{"compound": "HfN₃TiW", "space_group": "P3̄m1", "system": "on the lattice of HfZrTiN3", "method": "MS-PBEl", "theoretical bandgap energy [eV]": 0.00}
{"compound": "CuGaHg₂S₃Se", "space_group": "P1", "method": "HSE06", "theoretical bandgap energy [eV]": 0.87}
{"compound": "As₂In₃P", "space_group": "Pmm2", "method": "HSE06", "theoretical bandgap energy [eV]": 0.66, "measured": "As2In3P (alloy, F-43m): band gap = 0.7 eV (0 K, transmission edge and photoluminescence)"}
{"compound": "Al₃GaInP₅", "space_group": "Imm2", "method": "r²SCAN", "theoretical bandgap energy [eV]": 1.87}
{"compound": "ordered Sr₀.₇₅Ca₀.₂₅O", "space_group": "Pm3̄m", "method": "PBEsol", "theoretical bandgap energy [eV]": 3.17}
{"compound": "ordered Sn₀.₂₅Si₀.₂₅Ge₀.₅", "space_group": "P3m1", "method": "HISS", "theoretical bandgap energy [eV]": 0.41}
{"compound": "GeHfS₆Zr", "space_group": "P3m1", "system": "on the lattice of ZrTiGeS6", "method": "HSE06", "theoretical bandgap energy [eV]": 1.05}
{"compound": "Al₂AsIn₂NSb₂", "space_group": "Fmm2", "method": "HSE06", "theoretical bandgap energy [eV]": 0.00}
{"compound": "Co₂P₂Y", "space_group": "I4/mmm", "system": "-1.6% biaxial strain in the (100) plane", "method": "HSE06", "theoretical bandgap energy [eV]": 0.00}
{"compound": "Al₃Co₂Cu", "space_group": "P4/mmm", "method": "WC", "theoretical bandgap energy [eV]": 0.00}
{"compound": "InP₂Sb₂Tl₃", "space_group": "C2", "method": "HSE06", "theoretical bandgap energy [eV]": 0.00}
{"compound": "AlAsPTl", "space_group": "Cc", "method": "rev-vdW-DF2", "theoretical bandgap energy [eV]": 0.21}